Computed values

orthorhombic GeSe; DFT (LDA); average volume per atom 21.6 Å³ per atom; vs lab value: volume = 22.57 Å³/atom (diffraction)
TiNbO4 (space group Pmn21); MACE-MPA-0 (machine-learned potential); wavenumber of the lowest-lying optical phonon at the Brillouin zone centre (negative if imaginary) 45.68 cm⁻¹
W2Mo2SSe7 (space group Pm); DFT-r2SCAN; theoretical minimum direct band gap 1.228 eV
Pb2SrCl6 (space group I4/mmm), on the lattice of Pb2CaCl6; HSE06@PBE; theoretical band-gap energy 3.95 eV